Simulation summary

compound & symmetry & method & mean atomic volume [Å³/atom] & measured \\
\hline
TiReC2 & P63/mmc & r²SCAN & 10 & - \\
orthorhombic Au₂InGe₃As & Pmma, No. 51 & r²SCAN & 23 & - \\
orthorhombic Os₂B₃ & Imm2, No. 44 & r²SCAN & 9 & - \\
BaAu2O4 & I41/a & r²SCAN & 15 & volume 15.14 Å³/atom (diffraction) \\
triclinic Na₂Cd₁₅Si₈O₃₂ & P1̄, No. 2 & r²SCAN & 13 & - \\
tetragonal ZrSn₃O₈ & P4̄2₁m, No. 113 & r²SCAN & 12 & - \\
monoclinic CrVS₃ & P2₁/m, No. 11 & r²SCAN & 17 & - \\
rhombohedral NaLa₁₂Sn₂VO₂₄ & R3, No. 146 & r²SCAN & 17 & - \\
BiCu23GaAs6PS32 & Cm & r²SCANh & 18 & - \\
monoclinic PdGa₂S₄ & P2/c, No. 13 & r²SCAN & 21 & - \\
Ta6Ir2Pt5Sn7 & P1 & r²SCAN & 21 & - \\
orthorhombic Ru₄AlGe₃ & Pmmm, No. 47 & r²SCAN & 13 & - \\
V8C7 & P4332 & r²SCAN & 10 & - \\
Ni6Ga2O9 & R-3 & r²SCAN+U & 10 & - \\
tetragonal Pd₂SeI₂ & I4₁/amd, No. 141 & HSE06 & 35 & - \\
hexagonal VW₄C₅ & P6₃/mmc, No. 194 & r²SCAN & 10 & - \\